DFT (r2SCAN) gives trigonal MgTlO₆I (space group P312) (remark: without LO-TO splitting) a maximum zone-center phonon frequency (no LO-TO splitting) of 708 1/cm.
DFT-PBEsol predicts that Ba2HgO2Cl2 (space group C2/m) has a static dielectric constant of 11.
SevenNet-0+D3(BJ) (machine-learned potential) gives orthorhombic ScInO₃ (space group Pnma) an elastic-constant Debye temperature T_D of 472.8 K.
PET-MAD-S 1.6 (machine-learned potential) predicts that Pb4CdTe5 (space group I4/m) has an average volume per atom of 34 Å³ per atom.
PET-OMAD-S (machine-learned potential) gives rhombohedral NbWTi₂C₄ (space group R3m) (remark: without LO-TO splitting) a maximum zone-center phonon frequency (no LO-TO splitting) of 704 1/cm.
DFT (r2SCAN) gives tetragonal LuIn₂Al (space group P4/mmm) an electrical resistivity at 300 K of 12 μΩ cm.
MACE-MPA-0 (machine-learned potential) predicts that rhombohedral HAlO₂ (space group R3m) has an average volume per atom of 8 Å³ per atom. As measured, HAlO2 (Pnma) has a volume of 7.38 Å³/atom (diffraction).
DFT-PBEsol gives monoclinic ZnCdSn₃O₈ (space group Cm) (uniaxial [010] strain of +1%) (remark: doubtful) a static dielectric constant of 12.
DFT-PBEsol gives monoclinic LaY₃Sb₂Se₂ (space group Pm) (under biaxial strain of -0.5% in the (100) plane) a density of states N(E) averaged over approximately E_F ± 0.2 eV of 0.411 states/eV per atom, a strain energy per atom of 0.399 meV/atom and an avg. in-plane stress (+ = tension) of -0.474 GPa.
DFT-PBEsol gives rhombohedral NaIrSSe (space group R3m) (remark: doubtful) a static dielectric constant of 15.
BEEF-vdW gives rhombohedral BaPt₃ (space group R-3m) (uniaxial ε_[11-20] = -4.5%, ε_⊥ = 0) a density of states N(E) averaged over approximately E_F ± 0.2 eV of 0.610 states/eV per atom, a mean magnitude of the group velocity on the Fermi surface of 5.061 10⁵ m/s, a strain energy per atom of 35.19 meV/atom and a uniaxial normal stress (compression negative) of -9.914 GPa.
DFT (r2SCAN) gives rhombohedral La₄Ti₃O₁₂ (space group R-3) (+2.4% biaxial strain in (11-20), no Poisson relaxation) a calculated E_g of 3.4 eV. Experiment gives unstrained La4Ti3O12 (R-3) a band gap of 3.95 eV (powder, diffuse reflectance onset).